First-principles data

1. ZrHf2S2Se4 (P3m1): PET-OMat-S+D3(BJ) (machine-learned potential) (remark: without LO-TO splitting) top zone-centre optical mode 325 1/cm
2. trigonal MoWN2 (P3m1): hybrid DFT (HSE06) (remark: without LO-TO splitting) top zone-centre optical mode 757 1/cm
3. A15 AuNb3, under biaxial strain of +3% in the (111) plane: PET-OMat-S (machine-learned potential) mean atomic volume 18.3 Å³ per atom [experimental value: unstrained AuNb3 (Pm-3n): volume = 17.66 Å³/atom (diffraction)]
4. V2Rh (Fd-3m): r2SCAN+SOC density of states within about 0.2 eV of the Fermi energy 0.523 states/eV per atom
5. cubic RuTi3 (Fm-3m): BEEF-vdW E_form -0.29 eV/atom
6. orthorhombic Zn3CaMgSe5 (Imm2): DFT-PBEsol lowest zone-centre optic mode frequency (negative when imaginary) 19.08 1/cm, mean high-frequency relative permittivity 6.098, long-wavelength index of refraction (isotropic average) 2.469
7. ε-elemental iron, under biaxial strain of -1.5% in the (11-20) plane: DFT (LDA) mean atomic volume 9.4 Å³ per atom [experimental value: unstrained Fe (Im-3m): volume = 11.64 Å³/atom (10 K, diffraction)]
8. monoclinic TiCu4Te3S (Cm): hybrid DFT (HSE06) average bond length from S to its 5 closest atoms 2.337 Å, average bond length from Te to its 5 closest atoms 2.625 Å